At the r2SCAN meta-GGA level, Fe₂Rh in Fd3̄m shows a net spin moment of 2.16 μB/atom.
At the WC level, Mn₅Si in Cmmm shows a net spin moment of 0.50 μB/atom.
At the r2SCAN meta-GGA level, MoAu6Al in P4/mmm (remark: not the ground state) shows a net spin moment of 0.38 μB/atom.
According to GGA-PBEsol, Co2Fe in C2/c has a net spin moment of 1.86 μB/atom.
According to HSEsol, PtNi₅ in Cmmm (fixed CoNi₅ cell) has a net spin moment of 0.80 μB/atom.
According to r2SCAN meta-GGA, orthorhombic copper metagermanate (remark: not the ground state) has a net spin moment of 0.20 μB/atom.
According to vdW-DF, Ni2SiO4 in Fd-3m (+3% biaxial strain in the (111) plane) has a net spin moment of 0.57 μB/atom.
Experimentally, BiFeO3 (perovskite) has a saturation moment per atom of 0.01 μB (in a saturating field, 5 K, weak ferromagnetism of canted antiferromagnet, epitaxial film, SQUID magnetometry). According to LDA+U, rhombohedral bismuth iron oxide ((0001) in-plane biaxial strain of -3%, no out-of-plane cell relaxation) has a net spin moment of 0.00 μB/atom.
At the rVV10 level, ZrVBr₆ in P3̄1m (P = 3 GPa) shows a net spin moment of 0.00 μB/atom.
According to HSE06 hybrid DFT, NiCo₅ in P2/m has a net spin moment of 1.80 μB/atom.
At the PBEsol+SOC level, SrVF₆ in R3̄m (under biaxial strain of +2% in the (112̄0) plane) shows a net spin moment of 0.12 μB/atom.
At the HISS level, Sc3MnIn2 in P4/mmm shows a net spin moment of 0.62 μB/atom.
At the GGA-PBEsol level, Fe₄Pt₅ in I4/mmm shows a net spin moment of 1.42 μB/atom.
At the HSE06 hybrid DFT level, ordered Hf₀.₅Zr₀.₅Mn₂ in F4̄3m (+1% [110] uniaxial strain, lateral dimensions fixed) shows a net spin moment of 1.84 μB/atom.
According to LAK, L12 CrNi3 in Pm-3m (-1% uniaxial strain along [001]) has a net spin moment of 1.08 μB/atom.
According to DFT-LDA, HfVI₆ in C2/m (under biaxial strain of +0.75% in the (0001) plane) has a net spin moment of 0.00 μB/atom.
According to r²SCAN+D3(BJ), ZrVN2 in Pmma has a net spin moment of 0.30 μB/atom.
According to WC, Mn₂GaB₆ in R3̄m has a net spin moment of 0.54 μB/atom.
At the SOGGA level, AlV₃O₆ in R3 (remark: not the ground state) shows a net spin moment of 0.60 μB/atom.
At the HISS level, BaRhPO₆ in P312 shows a net spin moment of 0.22 μB/atom.
According to optB86b-vdW, CoZn₃ in I4/mmm (fixed CoPt₃ cell) has a net spin moment of 0.19 μB/atom.
At the HLE17 level, InCrO2 in R-3m (+1% biaxial strain in the (11-20) plane) shows a net spin moment of 0.76 μB/atom.
According to HSE06 hybrid DFT, FeCoNi₂ in P4/mmm (under biaxial strain of +1% in the (001) plane) has a net spin moment of 1.63 μB/atom.
According to HSE06 hybrid DFT, TaTiNi₂Ge₄ in P4mm (P = 10 GPa) has a net spin moment of 0.22 μB/atom.
As measured, unstrained MnFeAl2 (alloy, Pm-3m) has a saturation moment per atom of 0.4725 μB (5 K, vibrating sample magnetometry). According to r²SCAN-L, MnFeAl₂ in P4/mmm (under biaxial strain of -1% in the (100) plane) has a net spin moment of 0.63 μB/atom.
According to BEEF-vdW, NiRhCo₈ in P4/m has a net spin moment of 1.51 μB/atom.
According to HSE06 hybrid DFT, GdPt₅Al₂ in I4/mmm has a net spin moment of 0.89 μB/atom.
According to HSE06 hybrid DFT, NaGaVO₄ in I4̄ has a net spin moment of 0.14 μB/atom.
At the LDA (VWN) level, MnCu in P4/mmm (fixed MnPd cell) shows a net spin moment of 0.00 μB/atom.
According to GGA-PBEsol, TiPtS3Se in P3m1 has a net spin moment of 0.06 μB/atom.
According to HSE06 hybrid DFT, B2 MnRh (under biaxial strain of +1.6% in the (110) plane) has a net spin moment of 2.52 μB/atom.
According to r²SCAN+SOC, ScCo₂Pb in Fm3̄m has a net spin moment of 0.34 μB/atom.